Crystal & Space group & Case & Functional & Remark & Result & measured \\
\hline
ordered Ge$_{0.75}$Si$_{0.25}$O$_2$ & P2/m, no. 10 & +1% biaxial strain parallel to (100) & rigid-ion Morse (force field) & - & volume 9.2 Å³ per atom & - \\
AgBiS$_2$ & R$\bar{3}$m, no. 166 & - & PET-OMat-S (machine-learned potential) & - & volume 29.4 Å³ per atom & AgBiS2 (P-3m1): volume 22.79 Å³/atom (diffraction) \\
zinc blende GaP & F$\bar{4}$3m, no. 216 & +1.6% biaxial strain parallel to (001) & PBE+D3 & without LO-TO splitting & highest zone-center phonon frequency 352 cm⁻¹ & unstrained GaP (zincblende, F-43m): highest zone-centre phonon 365 cm⁻¹ (quoted experimental phonon frequency) \\
rock-salt InAs & Fm-3m & - & PBEsol & - & volume 22.5 Å³ per atom & InAs (F-43m): volume 27.79 Å³/atom (diffraction) \\
MoS$_2$ & - & two-dimensional structure, uniaxially strained in-plane by -1.6%, normal to a shortest lattice vector & PBE & - & energy relative to the unstrained cell 3.183 meV/atom; uniaxial stress, positive in tension -2.062 N/m & - \\
tetragonal perovskite BaTiO$_3$ & - & - & GW (G0W0 from PBE) & - & calculated band gap 3.32 eV & band gap 3.3 eV (tetragonal) \\
ω-Nb & P6/mmm & - & RPBE & doubtful: the k-mesh, or the interpolation on it, may be too coarse & density of states within about 0.2 eV of the Fermi level 1.027 states/eV per atom & - \\
SnSi$_2$O$_6$ & C222, no. 21 & at p = 12 GPa & rigid-ion Morse (force field) & - & volume 11.2 Å³ per atom & - \\